[r²SCAN] TiLuSi (P4/nmm, no. 129), neutral missing Ti atom, supercell size: 24 atoms, reference: pure elements: formation energy = 2.69 eV
[GGA-PBE] double perovskite Ba2FeMoO6 (Fm-3m): lattice constant a = 8.139 Å; vs expt.: a = 8.06 Å (double perovskite)
[GGA-PBEsol] shandite SnInCo₃S₂, neutral S antisite on the In site, 28 atoms per supercell (remark: doubtful: the moment doesn't fit the electron count, so bands are partly filled on this k-mesh): net spin moment of the cell = 1.899 μB, largest spin moment on one atom = 0.173 μB
[rev-vdW-DF2] ordered AlP₀.₅As₀.₅ (112̄0) (R3m, no. 160), 9.9 Å slab: electron affinity = 4.80 eV
[HSE] PbSnSSe (R3m), (11-20) surface, 8.5 Å film: computed smallest direct gap = 1.702 eV
[DFT-LDA] Zr3Ge3N8 (R3): computed widest gap near the Fermi level = 1.118 eV, computed gap between filled and empty levels = 1.118 eV
[GGA-PBEsol] Bi₄Sb₂Te₉, Pb substitutional on Sb in a sheet, substitution level 1/4: lattice constant a = 4.331 Å, lattice constant b = 11.40 Å, height between the outermost atoms = 7.564 Å, mean distance from the doped site to its 6 nearest neighbours = 3.171 Å, change in area per atom = 0.342 %
[GGA-PBE] Fe (I4/mmm, no. 139): lattice constant a = 2.418 Å, lattice constant c = 3.683 Å
[GGA-PBEsol] AlGa₂N₃ (Imm2, no. 44), neutral missing Al atom, 30 atoms per supercell: net spin moment of the cell = 3 μB, largest spin moment on one atom = 0.444 μB
[r2SCAN+rVV10] Ni2Cu3 (C2/m), (100) surface, 7.2 Å film: work function = 4.85 eV
[DFT-LDA] Bi₂SSeTe (R3m, no. 160), isolated sheet, 1L (remark: doubtful): ionization energy = 6.01 eV
[PET-OMat-S (machine-learned potential)] RhCoFe₂ (Fm3̄m, no. 225): shear modulus (Hill average) = 49.10 GPa, Young's modulus (Hill average) = 134.5 GPa, highest zone-centre vibration of the computed cell = 215.9 cm⁻¹, energy of mixing from FeRh and FeCo in the Pm-3m structure = 42.19 meV/atom, Poisson's ratio (Hill average) = 0.370, longitudinal speed of sound in a polycrystal = 5.141 km/s
[PBE+D3(BJ)] gamma-InSe (R3m): lattice constant a = 4.038 Å, lattice constant c = 24.92 Å, density = 5.487 g/cm³, mean distance to the nearest neighbour = 2.662 Å, mean spacing of the layers = 8.306 Å; vs expt.: a = 4.002, c = 24.961 Å (gamma polytype, rhombohedral, X-ray diffraction), density 5.59 g/cm³ (rhombohedral)
[r²SCAN] Ta₄HfC₅ (R3̄m, no. 166), neutral missing Hf atom, supercell size: 40 atoms, reference: pure elements: formation energy = 5.99 eV
[PBE+D3(BJ)] TiPS₃ (R3̄, no. 148), isolated sheet, 1L: mean distance to the nearest neighbour = 2.150 Å, height between the outermost atoms = 3.174 Å, lattice constant a = 5.865 Å
[SevenNet-l3i5 (machine-learned potential)] Co₉MoTa₂ (0001) (R3̄m, no. 166), 18.4 Å slab: surface energy = 2.16 J/m2
[GGA-PBEsol] RuB2-type OsB₂ (100), 4.3 Å slab: mean distance to the nearest neighbour = 1.878 Å, distance between the film's outermost nuclei = 2.765 Å, shortest distance between two atoms = 1.722 Å
[PET-OMat-S (machine-learned potential)] CuAgLa₂Si₂ (P6̄m2, no. 187), In substitutional on Ag, substitution level 1/4: substitution energy = -0.12 eV
[GGA-PBE] fluorite-type CoSi₂ (Fm3̄m, no. 225) (remark: doubtful: it includes the strain energy of another functional's geometry): formation energy = -0.38 eV/atom; vs expt.: formation enthalpy -24.6 kcal/mol (298 K)
[PW91] anatase HfO₂ (001), 13.2 Å slab: ionization energy = 5.94 eV
[r2SCAN+rVV10] W₂Ti (100) (Fmmm, no. 69), 4.8 Å slab (remark: doubtful: it includes the strain energy of another functional's geometry): surface energy = 3.49 J/m2
[PET-OMat-S (machine-learned potential)] Al₆CoIr₅ (Cmmm, no. 65): formation energy = -0.90 eV/atom
[GGA-PBE] β-brass (ZnCu), (110) surface plane, 6.3 Å slab: surface energy = 1.07 J/m2
[PBE+D3(BJ)] AlInGaB3N3P3 (P3): hole mass (harmonic mean over directions) = 0.424 m_e
[MACE-MPA-0+D3(BJ) (machine-learned potential)] Ca₂Si (Fm3̄m, no. 225): longitudinal speed of sound in a polycrystal = 6.594 km/s, transverse speed of sound in a polycrystal = 3.883 km/s, elastic Debye temperature = 417.8 K
[PET-OMat-S (machine-learned potential)] ordered NiGe₀.₅Si₀.₅ (001) (P2₁, no. 4), 13.8 Å slab: surface energy = 0.68 J/m2
[GGA-PBE] CuMgO₃ (0001) (R3̄, no. 148), 4.6 Å slab: largest spin moment on one atom = 0.420 μB
[PET-OMat-S (machine-learned potential)] TaTlS₃ (010) (Pnma, no. 62), 3.5 Å slab: surface energy = 0.14 J/m2
[r²SCAN] wurtzite GaSb (P6₃mc, no. 186), Ge substitutional on Ga, dopant: Ge, 12.5%: lattice constant a = 4.356 Å, lattice constant c = 7.119 Å, mean distance from the doped site to its 4 nearest neighbours = 2.722 Å, change in volume per atom = 1.242 %
[GGA-PBEsol] ordered Sc₀.₆In₀.₄N (R3̄m, no. 166): bulk modulus = 200 GPa
[r²SCAN] NbN (110) (I4₁md, no. 109), 9.3 Å slab: electron affinity = 2.50 eV
[GGA-PBE] WSiC₂ (112̄0) (P6₃mc, no. 186), 4.7 Å slab: mean distance to the nearest neighbour = 1.881 Å, distance between the film's outermost nuclei = 3.220 Å, shortest distance between two atoms = 1.823 Å